Computed values

Within GAM, monoclinic As2GaIn3N2 (space group Cm) ((010)-plane biaxial strain: -1%) (remark: without LO-TO splitting) is found to have a highest optical phonon frequency at Γ of 480 cm-1. Sn3Ge8Pb (space group P3m1) (-2.25% biaxial strain in the (11-20) plane) was studied in sX-LDA, where its calculated bandgap equals 0.00 eV. rhombohedral RbBaF3 (rubidium barium fluoride) (space group R3c) was studied in HSE06, where its E_form equals -3.46 eV/atom. cubic Sc5AuS8 (scandium gold sulfide) (space group F-43m) was studied in HSE06, where its calculated bandgap equals 1.83 eV. rhombohedral Pb2MgSn2S5 (lead magnesium tin sulfide) (space group R-3m) (at the lattice parameters of Pb2CdSn2S5) was studied in PBEsol, where its density of electronic states g(E) within roughly 0.2 eV on either side of the Fermi level equals 0.018 states/eV per atom. tetragonal BrCl5Cs2Po (space group I4mm) ((100)-plane biaxial strain: +2%) was studied in r2SCAN, where its lowest optical-branch frequency at the BZ center (negative for an imaginary mode) equals 26.52 cm-1, its relative permittivity εr (electronic contribution, averaged over directions) equals 3.025 and its mean long-wavelength refractive index equals 1.739. Within vdW-DF2, tetragonal F4OW (space group I4) is found to have a V/N of 14.4 Å3/atom. In experiments on F4OW (C2/m), the volume is 14.86 Å³/atom (diffraction). Within r2SCAN, tetragonal BeC4HgN4S4 (space group I-4) (remark: doubtful: two programs disagree under PBEsol) is found to have a length of lattice vector c of 4.808 Å.